Computed values

- ordered Hf₀.₅Zr₀.₅O₂ (space group P2₁, no. 4): HSE06@PBE theoretical lowest direct bandgap 6.248 eV
- ordered GaTe₀.₅Se₀.₅ (space group R3m, no. 160): HSE06@PBE (remark: doubtful: the step to a band edge, which was taken from another method's bands, may not hold here) theoretical lowest direct bandgap 0.642 eV [experimental value: GaTe0.5Se0.5 (alloy, monoclinic, C2/m): band gap 1.8 eV (nanostructure, photoluminescence)]
- monoclinic InSe (space group C2/m, no. 12), atomically thin sheet, 2 layers: HSE06@PBE theoretical lowest direct bandgap 2.318 eV [experimental value: bulk InSe (hexagonal layered): smallest direct gap 1.4 eV]
- Si (space group C2/m, no. 12): HSE06@PBE theoretical lowest direct bandgap 1.080 eV [experimental value: Si (Fd-3m): smallest direct gap 3.4 eV (298 K, at Γ)]